At the HSE06 level, Ta₂W₃N₅ [P6̄m2, #187] shows a formation energy from the elements of -0.5 eV atom⁻¹.
According to r2SCAN, LiCu₂Rh₃S₆ [R3̄, #148] has a cell volume per atom of 15 Å^3/atom.
At the SOGGA level, Ti2AgAl3 [P2/m] shows a N(E) within ~0.4 eV of E_F of 0.519 states/eV per atom.
According to PBEsol, BeZnSeTe [P3m1, #156] has a static dielectric constant of 9.
At the WC level, Ti₂Pt₂GeSn [R3m, #160] shows a calculated band-gap energy of 0.8 eV.
At the BKS (force field) level, β-cristobalite SiO2 [I-42d] (-2% uniaxial strain along [110]) shows a cell volume per atom of 16 Å^3/atom. As measured, unstrained SiO2 (P3121) has a volume of 12.62 Å³/atom (diffraction).
At the r2SCAN level, TiCrSe₂ [P3̄1m, #162] (remark: doubtful) shows a calculated band-gap energy of 0.0 eV.
At the r2SCAN level, Cs2AuF [Cmcm] shows a formation energy from the elements of -1.6 eV atom⁻¹.